Crystal  Space group  Case  Functional  Computed energy band gap [eV]  lab value
SrAl2TiO6  P4/mmm  -  GW (G₀W₀@PBE)  1.2  -
TaReTe4  P-6m2  -  DFT-LDA  0.0  -
VTiCN  #8  -  optB86b-vdW  0.0  -
ordered Si$_{0.5}$Ge$_{0.5}$  #119  -  HSE06@PBE  1.0  Si0.5Ge0.5 (alloy, amorphous): optical gap = 1.43 eV (film, hydrogenated a-Si,Ge:H, about 50 at.% Ge, magnetron sputtered, Tauc plot)
AsCuS$_2$  #156  -  GW (G₀W₀@PBE)  0.7  -
KLaRuO$_4$  #107  +4.5% biaxial strain in the (001) plane, other dimensions held  GGA-PBEsol  0.0  -
HfTi3O8  C2/m  +1.5% uniaxial strain along [001]  optB86b-vdW  1.9  -
Pb$_2$Zn$_5$S$_6$Se  #160  -  DFT-LDA  0.2  -
ordered Ge$_{0.25}$Si$_{0.75}$C  #156  -  rSCAN  1.5  -
Ba3ZrTi2O9  P4/mmm  -  r²SCAN+rVV10  2.2  -
InGaSeTe  #160  -1.5% biaxial strain in the (0001) plane  r²SCAN  1.0  -
L12 Pt$_3$Zn  #221  -  PBEsol+SOC  0.0  -
Cd2BiAsTe6  P31m  -  BLYP  0.0  -
marcasite-type CoAs$_2$  -  -1% uniaxial strain along [100]  GGA-PBEsol  0.0  unstrained CoAs2 (P21/c): band gap = 0.35 eV (thermal gap, approximate)
ordered Ge$_{0.125}$Si$_{0.875}$  #156  -  GGA-PBEsol  0.3  -
Zn2HfGeO6  R3  -  HSE06@PBE  5.0  -
MgZn3O4  P3m1  -  mBJ  3.0  MgZn3O4 (alloy, P63mc): band gap = 3.83 eV (film, optical absorption)
MgGeO$_2$  #99  -  GW (G₀W₀@PBE)  2.6  -
CaMg$_2$Br$_6$  -  two-dimensional crystal  HSE  5.9  -
ordered CdS$_{0.5}$Se$_{0.5}$  #156  +1% biaxial strain in the (0001) plane  HSE06@PBE  1.5  -
ordered Cd$_{0.25}$Zn$_{0.75}$O  #38  -  GW (G₀W₀@PBE)  0.9  Cd0.25Zn0.75O (alloy, P63mc): band gap = 2.46 eV (film, near-band-edge luminescence)
TaCrCN  #25  -  SCAN  0.0  -
Ta$_2$NbC$_3$  #139  +1.5% shear strain between [100] and [001]  GGA-PBEsol  0.0  -
K2Sn2Se5  C2/c  at 3 GPa  GGA-PBEsol  0.9  -